DFT results

crystal & symmetry & system & functional & remark & result & observed \\
\hline
Y$_{3}$Ge$_{8}$ & Immm, No. 71 & - & DFT-r2SCAN & - & average volume per atom 20.8 Å^3/atom & - \\
LiCd$_{3}$InS$_{5}$ & Pm, No. 6 & (001)-oriented surface, against: CdS & r2SCAN+rVV10 & - & semilocal IP 6.78 eV; electron affinity at the semilocal level 5.27 eV & - \\
ilmenite-type TiSnO$_{3}$ & R$\bar{3}$, No. 148 & - & r2SCAN+U+rVV10 & - & ΔH$_{f}$ -2.55 eV per atom & - \\
Ba$_{4}$GeTe$_{2}$ & I$\bar{4}$2d, No. 122 & (111)-oriented surface & r2SCAN+rVV10 & - & surface energy σ 0.62 J m-2 & - \\
V2O5 & P4/nmm & - & r2SCAN+U+rVV10 & - & modulus of rigidity 39 GPa; Young's modulus 98 GPa & - \\
FeNi$_{2}$Zn & I4/mmm, No. 139 & - & DFT-r2SCAN & - & ρ 8.65 g/cm3; signed distance to the hull of all other phases (positive above) 13 meV per atom; atomization energy per atom 4.03 eV per atom; N(E$_{F}$) 0.29 per eV per atom & - \\
BaPdTe$_{2}$ & Cmcm, No. 63 & - & DFT-r2SCAN & - & average volume per atom 34.5 Å^3/atom & - \\
Ag$_{16}$In$_{16}$PSe$_{15}$S$_{15}$At & P1, No. 1 & - & DFT-r2SCAN & - & Debye average elastic wave velocity (v$_{m}$) 1.80 km/s; maximum sound velocity over all directions 3.86 km/s; minimum sound velocity over all directions 1.20 km/s; longitudinal acoustic impedance of the polycrystalline aggregate 19.4 MRayl; amorphous limit of the lattice thermal conductivity at room temperature from the Cahill model 0.41 W/m·K & - \\
Co3Sn2S2 & R-3m & - & DFT-r2SCAN & - & ρ 7.36 g/cm3; signed distance to the hull of all other phases (positive above) 20 meV per atom; atomization energy per atom 4.09 eV per atom; N(E$_{F}$) 0.25 per eV per atom & density 7.25 g/cm³ (rhombohedral, 298 K, calculated from X-ray cell) \\
CaLaBiO2F4 & I4mm & (101) surface & DFT-r2SCAN & - & surface energy σ 0.65 J m-2 & - \\
Ag$_{3}$InF$_{6}$ & R$\bar{3}$, No. 148 & (11$\bar{2}$0)-oriented surface & r2SCAN+rVV10 & - & electron affinity at the semilocal level 5.58 eV; semilocal IP 6.83 eV & - \\
Ru$_{4}$SnGe$_{2}$Si & P1, No. 1 & - & DFT-r2SCAN & - & theoretical band gap 0.07 eV & - \\
Mg$_{5}$Cd$_{3}$Hf$_{4}$O$_{16}$ & C2, No. 5 & - & DFT-r2SCAN & - & modulus of rigidity 57 GPa; Young's modulus 151 GPa & - \\
Y$_{2}$TiO$_{5}$ & C2/c, No. 15 & - & r2SCAN+rVV10 & - & ΔH$_{f}$ -3.69 eV per atom & - \\
K$_{2}$Nb$_{6}$P$_{3}$S$_{6}$ & Pmc2$_{1}$, No. 26 & - & DFT-r2SCAN & - & net spin moment 0.00 Bohr magnetons per atom & - \\
V$_{9}$SiO$_{25}$ & P$\bar{1}$, No. 2 & - & r2SCAN+U & - & average volume per atom 12.5 Å^3/atom & - \\
Ca2Bi12Se21 & R-3 & - & r2SCAN+rVV10 & - & average volume per atom 28.6 Å^3/atom & - \\
KMgAs & P4/nmm, No. 129 & vacancy on the As sublattice & the study of a defect in DD-RSH-CAM (with r2SCAN+rVV10's lattice and size correction) & - & E$_{C}$ − E$_{D}$ (DD-RSH-CAM) 0.13 eV; DD-RSH-CAM energy separation between the deepest arsenic vacancy level and the closer band edge 0.67 eV & - \\
Tl2Ru2O7 & Fd-3m & - & DFT-HSE06 & - & theoretical direct gap E$_{g}$^dir 1.13 eV & - \\
CoAl6Ge2 & P-62m & - & DFT-r2SCAN & - & bulk modulus B$_{0}$ 95 GPa & - \\
LiTlZnO$_{3}$ & C222$_{1}$, No. 20 & - & DD-RSH-CAM with spin-orbit coupling & - & theoretical smallest vertical gap relative to the band gap E$_{g}$, both from DD-RSH-CAM 0.00 eV & - \\
Hf2Nb3Al2Si2 & Pnma & (101) surface & DFT-r2SCAN & on (101), next to Hf and Nb & r2SCAN CH$_{4}$(g) dissociative chemisorption barrier 0.18 eV; energy barrier for CH$_{4}$ dissociation from the molecularly adsorbed state (r²SCAN) 0.51 eV; r²SCAN transition state energy for dissociative chemisorption of CH$_{4}$ 0.18 eV & - \\
SnIr$_{2}$Te$_{2}$S & Pm, No. 6 & - & r2SCAN+rVV10 & - & net spin moment 0.00 Bohr magnetons per atom & - \\
MoTeF$_{10}$ & P2$_{1}$, No. 4 & - & r2SCAN+rVV10 & - & modulus of rigidity 7 GPa; Young's modulus 17 GPa & - \\
Ba$_{3}$Cr$_{4}$P$_{4}$ & I4/mmm, No. 139 & - & r2SCAN+rVV10 & - & E$_{exf}$ 37.4 meV/Å^2; exfoliation energy without dispersion correction 27.9 meV/Å^2 & - \\
Hf$_{3}$NiPt$_{2}$ & Cmcm, No. 63 & (010)-oriented surface, without spin polarization & DFT-r2SCAN & - & surface energy σ 1.79 J m-2 & - \\
chalcopyrite BeSiN$_{2}$ & - & - & HSE06+D3 & - & ΔH$_{f}$ -1.41 eV per atom & - \\
Ba$_{2}$ZnNiO$_{5}$ & P$\bar{6}$m2, No. 187 & - & r2SCAN+U & - & first-step weight loss due to O$_{2}$ release 3.3 % & - \\
Mg$_{9}$Sb$_{2}$AsN$_{3}$ & P4/mmm, No. 123 & - & r2SCAN+rVV10 & - & ρ 4.06 g/cm3; signed distance to the hull of all other phases (positive above) 4 meV per atom; atomization energy per atom 3.45 eV per atom & - \\
HfTaC2 & I41/amd & - & DFT-r2SCAN & - & modulus of rigidity 220 GPa; Young's modulus 527 GPa & HfTaC2 (alloy, Fm-3m): Young's modulus 559.3 GPa \\
CaZn2WN4 & Pbca & C on N's site & the study of a defect (r2SCAN, against HSE06's band edges) & - & formation energy of the defect with the Fermi level at mid-gap, under growth conditions that favour it 2.66 eV & - \\
CuIn$_{4}$Nb$_{5}$O$_{20}$ & P2/c, No. 13 & (010)-oriented surface & the study of adsorption in HSE06 (starting from r2SCAN's structures) & - & energy of adsorption of H$_{2}$O from the Heyd–Scuseria–Ernzerhof (HSE06) functional -0.96 eV & - \\